DFT (PBEsol) run on Sr2CaAl9 (space group R-3m), neutral Al vacancy (site 3 of 3), 48-atom cell, from the pure elements finished: defect formation enthalpy ΔH_f = 1.02 eV
r2SCAN+rVV10 run on davemaoite (calcium metasilicate) (space group Pm-3m, #221), vanadium dopant on a silicon site, 1 in 8 finished: cell spin magnetic moment = 1 μ_B, maximum site-projected spin moment = 0.997 μ_B
optPBE-vdW run on SrCaCr2O8 (space group I-4m2, #119), neutral V_O center (site 1 of 2), 36-atom cell finished: cell spin magnetic moment = 2 μ_B, maximum site-projected spin moment = 0.839 μ_B
r2SCAN meta-GGA run on Mg2ZrPt3 (space group P-3m1, #164), neutral V_Pt center (next to 5 Mg and 3 Zr), 36-atom cell finished: average nearest-neighbor outward relaxation at the defect site = -0.038 Å, maximum host-atom displacement Δr_max = 0.074 Å
rVV10 run on HgB2C8N8 (space group P-3m1, #164) finished: K_0 = 18 GPa
DFT (PBEsol) run on BaIn3Bi (space group I4mm, #107) finished: atomic volume = 31.9 A^3/atom
r2SCAN meta-GGA run on Lu3CuO6 (space group P-1) finished: heat of formation = -3.08 eV atom⁻¹
DFT (PBEsol) run on Hf2ZrNbN4 (space group R-3m, #166) finished: heat of formation = -1.72 eV atom⁻¹
r2SCAN+rVV10 run on RuRhNi2 (space group I-4m2, #119) finished: atomic volume = 11.9 A^3/atom
r2SCAN meta-GGA run on Ti2AlSn (space group P4/mmm, #123), neutral Al_i center, 32-atom cell finished: DOS near E_F (about ±0.4 eV) = 0.668 states/eV per atom
DFT (PBEsol) run on MgTiPd2 (space group Cmmm, #65) finished: K_0 = 123 GPa
RS-DDH run on tetragonal barium molybdate, Ru_Mo center, 1 in 8 (remark: doubtful) finished: calculated largest spacing between adjacent energy levels near the Fermi level = 3.753 eV; vs expt.: BaMoO4 (I41/a): optical gap = 4.43 eV (at an unstated temperature, by optical absorption, on a single crystal)
DFT (PBEsol) run on In5Al3As8 (space group Pm), neutral In vacancy (site 5 of 5), 32-atom cell finished: average nearest-neighbor outward relaxation at the defect site = -0.320 Å, maximum host-atom displacement Δr_max = 0.726 Å
DFT (PBEsol) run on BaFeO3 (space group Pm-3m, #221), Eu_Ba center, 1 in 7 finished: substitution energy = -1.26 eV
DFT (PBEsol) run on Ru3Co (space group P63/mmc, #194), (0001) facet, 8.3 Å film finished: DOS near E_F (about ±0.2 eV) = 1.148 states/eV per atom
HSEsol run on CaPd2InGa (space group P4/nmm, #129), (100) facet, 4.3 Å film finished: calculated E_g = 0.00 eV